Simulation summary

Crystal; Space group; System; expt.; Theory; Remark; Result
AuCuBa₂; P6₃/mmc, #194; ε_[1-100] = +1.5%, uniaxial; -; r²SCAN; -; "cell parameter a 4.664 Å; unit cell dimension c 16.54 Å; crystallographic density Dx 5.765 g/cc; average nearest-neighbor distance 3.014 Å; minimum first-shell distance around Au 2.671 Å; maximum distance from Au to its first-shell neighbors 2.694 Å"
zinc-blende CdTe; F-43m; -; a = 6.481 Å (zincblende, 300 K), density 5.86 g/cm³ (300 K); GGA-PBEsol; -; "cell parameter a 6.502 Å; crystallographic density Dx 5.799 g/cc; average nearest-neighbor distance 2.816 Å; average nearest-neighbor distance around Te (CN = 4) 2.816 Å"
ordered Cs₀.₅Li₀.₅I; P4/nmm, #129; -; -; HSE; -; "cell parameter a 5.621 Å; unit cell dimension c 10.74 Å; crystallographic density Dx 3.854 g/cc; average nearest-neighbor distance 3.071 Å"
Ba₂SH₂; P-3m1, #164; at 4.5 GPa; -; r²SCAN; -; "cell parameter a 4.353 Å; unit cell dimension c 7.123 Å; crystallographic density Dx 4.385 g/cc; average nearest-neighbor distance 2.712 Å; minimum first-shell distance around Ba 2.614 Å; maximum distance from Ba to its first-shell neighbors 2.661 Å"
Ga2AlPAs2; P3m1; at 2 GPa; -; GGA-PBEsol; -; "cell parameter a 3.925 Å; unit cell dimension c 9.606 Å; crystallographic density Dx 4.500 g/cc; average nearest-neighbor distance 2.387 Å; minimum first-shell distance around P 2.348 Å; maximum distance from P to its first-shell neighbors 2.378 Å"
PtSnTiS₆; R3, #146; +1.2% biaxial strain parallel to (0001); -; r2SCAN+D3(BJ); -; "cell parameter a 6.198 Å; unit cell dimension c 17.06 Å; crystallographic density Dx 4.862 g/cc; average nearest-neighbor distance 2.417 Å; minimum first-shell distance around S 2.395 Å; relative change in the (0001) interplanar spacing -1.216 %"
ordered SnS₀.₄Te₀.₆; Cm, #8; +2% biaxial strain parallel to (001); -; GGA-PBEsol; -; "cell parameter a 7.598 Å; unit-cell edge length b 4.387 Å; unit cell dimension c 17.23 Å; crystallographic density Dx 6.083 g/cc; average nearest-neighbor distance 2.891 Å; minimum first-shell distance around S 2.758 Å"
tungsten dinitride; Fd-3m, #227; -; WN2 (hexagonal): density 7700 kg/m³; r²SCAN; -; "cell parameter a 8.504 Å; crystallographic density Dx 4.577 g/cc; average nearest-neighbor distance 1.841 Å"
trirutile-type magnesium ditantalate; -; +1.5% biaxial strain parallel to (001); unstrained MgTa2O6 (tetragonal, FeTa2O6 type, P42/mnm): a = 4.71, c = 9.2 Å; r²SCAN; -; "cell parameter a 4.795 Å; unit cell dimension c 9.114 Å; crystallographic density Dx 7.642 g/cc; average nearest-neighbor distance 1.994 Å; minimum first-shell distance around O 1.972 Å; maximum distance from O to its first-shell neighbors 2.119 Å"
AuPdCa₂; Fm-3m, #225; -; -; r²SCAN; -; "cell parameter a 7.130 Å; crystallographic density Dx 7.029 g/cc; average nearest-neighbor distance 3.087 Å"
SrO3; Aea2; at 15 GPa; -; r²SCAN; -; "cell parameter a 5.277 Å; unit-cell edge length b 6.561 Å; unit cell dimension c 5.581 Å; crystallographic density Dx 4.662 g/cc; average nearest-neighbor distance 1.678 Å; minimum first-shell distance around Sr 2.409 Å"
EuAg2Si2; I4/mmm; -; a = 4.309, c = 10.49 Å (diffraction); GGA-PBEsol; -; "cell parameter a 4.218 Å; unit cell dimension c 10.48 Å; crystallographic density Dx 7.550 g/cc; average nearest-neighbor distance 2.590 Å"
ordered Cs₀.₇₅Rb₁.₂₅Te; Pm, #6; -; -; HSE; -; "cell parameter a 9.293 Å; unit-cell edge length b 5.711 Å; unit cell dimension c 11.34 Å; crystallographic density Dx 3.688 g/cc; average nearest-neighbor distance 3.690 Å; conventional unit cell angle β 90.38 degrees"
Mg2Cd4Se5Te; P3m1; -; -; r²SCAN; -; "cell parameter a 4.352 Å; unit cell dimension c 21.27 Å; crystallographic density Dx 4.859 g/cc; average nearest-neighbor distance 2.644 Å"
CsRb4Cl5; Immm; -; -; r²SCAN; -; "cell parameter a 4.723 Å; unit-cell edge length b 6.712 Å; unit cell dimension c 23.71 Å; crystallographic density Dx 2.881 g/cc; average nearest-neighbor distance 3.307 Å"
Zn₃BeSe₃Te; R3m, #160; -; -; r²SCAN; -; "cell parameter a 4.006 Å; unit cell dimension c 39.40 Å; crystallographic density Dx 5.183 g/cc; average nearest-neighbor distance 2.431 Å"
BiYLaSe; Cm, #8; -; -; r²SCAN; -; "cell parameter a 7.621 Å; unit-cell edge length b 4.395 Å; unit cell dimension c 7.613 Å; crystallographic density Dx 7.126 g/cc; average nearest-neighbor distance 3.045 Å; average nearest-neighbor distance around Se (CN = 6) 3.043 Å"
Ti₂As; I4/mmm, #139; -; -; r²SCAN; -; "cell parameter a 3.670 Å; unit cell dimension c 14.16 Å; crystallographic density Dx 5.943 g/cc; average nearest-neighbor distance 2.603 Å"
InAg₄Au; Pm, #6; -; -; GGA-PBEsol; -; "cell parameter a 2.947 Å; unit-cell edge length b 4.747 Å; unit cell dimension c 7.631 Å; crystallographic density Dx 11.79 g/cc; average nearest-neighbor distance 2.868 Å; average nearest-neighbor distance around In (CN = 12) 2.925 Å"
Sr4CdHgAs4; Cm; -1% biaxial strain in the (001) plane; -; HSE; -; "cell parameter a 16.79 Å; unit-cell edge length b 4.418 Å; unit cell dimension c 7.741 Å; crystallographic density Dx 5.571 g/cc; average nearest-neighbor distance 2.876 Å; minimum first-shell distance around Cd 2.681 Å"
CuAuK₂Se₂; C2/m, #12; -; -; r²SCAN; -; "cell parameter a 14.94 Å; unit-cell edge length b 4.840 Å; unit cell dimension c 5.187 Å; crystallographic density Dx 4.400 g/cc; average nearest-neighbor distance 2.653 Å; conventional unit cell angle β 91.11 degrees"
TiMgNa₂Se₄; I-4, #82; at 1 GPa; -; HSE; -; "cell parameter a 6.531 Å; unit cell dimension c 10.48 Å; crystallographic density Dx 3.225 g/cc; average nearest-neighbor distance 2.522 Å; average nearest-neighbor distance at the 4-coordinate Ti site 2.376 Å"
CdPb₃Se₄; C2/m, #12; -; -; r²SCAN; -; "cell parameter a 14.18 Å; unit-cell edge length b 4.279 Å; unit cell dimension c 7.447 Å; crystallographic density Dx 7.840 g/cc; average nearest-neighbor distance 2.942 Å; conventional unit cell angle β 100.1 degrees"
MgNaP; P4/nmm, #129; -; -; r²SCAN; -; "cell parameter a 4.292 Å; unit cell dimension c 6.887 Å; crystallographic density Dx 2.049 g/cc; average nearest-neighbor distance 2.690 Å"
Co₂NbZr₂; Immm, #71; +2.4% biaxial strain parallel to (001); -; r²SCAN; -; "cell parameter a 3.896 Å; unit-cell edge length b 5.471 Å; unit cell dimension c 8.100 Å; crystallographic density Dx 7.563 g/cc; average nearest-neighbor distance 2.593 Å; minimum first-shell distance around Co 2.431 Å"
AlNi₂Lu₂; Immm, #71; -; -; r²SCAN; -; "cell parameter a 4.104 Å; unit-cell edge length b 5.274 Å; unit cell dimension c 8.077 Å; crystallographic density Dx 9.390 g/cc; average nearest-neighbor distance 2.595 Å"
Y₃AsS₂; P-3m1, #164; -; -; r²SCAN; -; "cell parameter a 3.992 Å; unit cell dimension c 9.697 Å; crystallographic density Dx 5.036 g/cc; average nearest-neighbor distance 2.806 Å; average nearest-neighbor distance around As (CN = 6) 2.838 Å"
KLi2F3; Immm; +0.8% biaxial strain in the (010) plane; -; HSE; -; "cell parameter a 3.502 Å; unit-cell edge length b 4.023 Å; unit cell dimension c 9.997 Å; crystallographic density Dx 2.594 g/cc; average nearest-neighbor distance 2.050 Å; minimum first-shell distance around K 2.667 Å"
HfSiO4; I41/amd; -; a = 6.58, c = 5.98 Å (hafnon, zircon type, X-ray diffraction), density 7 g/cm³ (tetragonal, 298 K); r²SCAN; -; "cell parameter a 6.582 Å; unit cell dimension c 5.972 Å; crystallographic density Dx 6.947 g/cc; average nearest-neighbor distance 1.705 Å; minimum first-shell distance around O 1.623 Å; maximum distance from O to its first-shell neighbors 1.623 Å"
SnAgSb; Ima2, #46; -; -; GGA-PBEsol; doubtful: the k-mesh, or the interpolation on it, may be too coarse; "cell parameter a 5.713 Å; unit-cell edge length b 7.014 Å; unit cell dimension c 6.963 Å"
Sn₇C; Pm, #6; -; -; r²SCAN; -; "cell parameter a 7.215 Å; unit-cell edge length b 4.329 Å; unit cell dimension c 7.596 Å; crystallographic density Dx 5.900 g/cc; average nearest-neighbor distance 2.527 Å; conventional unit cell angle β 90.34 degrees"
titanium orthosilicate; I-4, #82; +3% biaxial strain parallel to (001); -; GGA-PBEsol; -; "cell parameter a 5.746 Å; unit cell dimension c 7.525 Å; crystallographic density Dx 1.871 g/cc; average nearest-neighbor distance 1.659 Å; maximum distance from O to its first-shell neighbors 1.804 Å; relative change in the (001) interplanar spacing -4.610 %"